First-principles data

hexagonal delafossite ScCuO2, molybdenum replacing scandium, 1 in 8 / r2SCAN0 / calculated largest energy gap near the Fermi level: 3.951 eV / calculated HOMO-LUMO energy gap ΔE_HL: 3.951 eV / total spin magnetic moment of the cell: 3 Bohr magnetons / max. atomic spin moment m_s: 2.012 Bohr magnetons; vs measured: undoped ScCuO2 (phase not stated): optical gap = 3.3 eV
Mg3MnO4 (Pmmm, No. 47), fluorine replacing oxygen (site 1 of 3), 1 in 16 / WC+U / calculated largest energy gap near the Fermi level: 2.378 eV / calculated HOMO-LUMO energy gap ΔE_HL: 0.000 eV
Pb3SSeTe (P3m1, No. 156), neutral lead-on-tellurium antisite (site 1 of 2), 36-atom cell / N12-SX (remark: doubtful: the moment doesn't fit the electron count, so bands are partly filled on this k-mesh) / calculated largest energy gap near the Fermi level: 0.230 eV / calculated HOMO-LUMO energy gap ΔE_HL: 0.000 eV / total spin magnetic moment of the cell: 1 Bohr magnetons / max. atomic spin moment m_s: 0.176 Bohr magnetons
K3NiO2 (P42/mnm, No. 136) / PBE0 / calculated largest energy gap near the Fermi level: 3.442 eV / calculated HOMO-LUMO energy gap ΔE_HL: 3.442 eV / max. atomic spin moment m_s: 0.933 Bohr magnetons
CaPdBN (P4/nmm, No. 129), barium replacing calcium, 1 in 16 / HISS+SOC / calculated largest energy gap near the Fermi level: 0.365 eV / calculated HOMO-LUMO energy gap ΔE_HL: 0.365 eV
Cd3ZnS3Se (Amm2, No. 38), gold replacing cadmium (next to 2 S and 2 Se), 1 in 12 / RS-DDH / calculated largest energy gap near the Fermi level: 0.900 eV / calculated HOMO-LUMO energy gap ΔE_HL: 0.598 eV / total spin magnetic moment of the cell: 1 Bohr magnetons / max. atomic spin moment m_s: 0.225 Bohr magnetons
LiSc2NbO6 (R3) / HSE / calculated largest energy gap near the Fermi level: 5.530 eV / calculated HOMO-LUMO energy gap ΔE_HL: 5.530 eV
CsScHgF6 (P312, No. 149), neutral cesium self-interstitial, 27-atom cell / LDA (remark: doubtful) / calculated largest energy gap near the Fermi level: 2.415 eV
CsKNa2Te2 (P4mm) / HSE / calculated largest energy gap near the Fermi level: 2.669 eV / calculated HOMO-LUMO energy gap ΔE_HL: 2.669 eV
cadmium(II) sulfide (R3m, No. 160), selenium replacing sulfur (site 3 of 3), 1 in 12 / sX-LDA / calculated largest energy gap near the Fermi level: 1.679 eV / calculated HOMO-LUMO energy gap ΔE_HL: 1.679 eV; vs measured: undoped CdS (wurtzite, P63mc): band gap = 2.5 eV
YScN2 (R-3m, No. 166) / HSE / calculated largest energy gap near the Fermi level: 0.955 eV / calculated HOMO-LUMO energy gap ΔE_HL: 0.955 eV
Ga2Te5 (I4/m), Ag substituting for Te (4-fold site), 1 in 20 / HSE / calculated largest energy gap near the Fermi level: 1.028 eV / calculated HOMO-LUMO energy gap ΔE_HL: 0.000 eV; vs measured: Ga2Te5 (I4/m): smallest direct gap = 1.36 eV (film, optical absorption corrected for scattering)
KAgZrF6 (P312, No. 149), neutral potassium self-interstitial, 27-atom cell / r²SCAN / calculated largest energy gap near the Fermi level: 2.155 eV / calculated HOMO-LUMO energy gap ΔE_HL: 0.538 eV
Bi2Sb2STe5 (Cm, No. 8), selenium replacing tellurium (site 5 of 5), 1 in 15 / PBE0 / calculated largest energy gap near the Fermi level: 1.422 eV / calculated HOMO-LUMO energy gap ΔE_HL: 1.422 eV
ZnGa2SSe3 (P1, No. 1), lithium replacing zinc, 1 in 5 / r²SCAN / calculated largest energy gap near the Fermi level: 2.292 eV / calculated HOMO-LUMO energy gap ΔE_HL: 0.000 eV
Ba2Mn2As2O (C2/m, No. 12), sulfur replacing oxygen, 1 in 4 / HSE / calculated largest energy gap near the Fermi level: 1.628 eV / calculated HOMO-LUMO energy gap ΔE_HL: 1.628 eV / total spin magnetic moment of the cell: 0.000 Bohr magnetons / max. atomic spin moment m_s: 4.180 Bohr magnetons